Simulation summary

In the lab, ZrN (Fm-3m) shows a bulk modulus of 248 GPa.
Task: estimate the r²SCAN result for zirconium nitride (ZrN) (space group #194).
Answer: bulk modulus B 259 GPa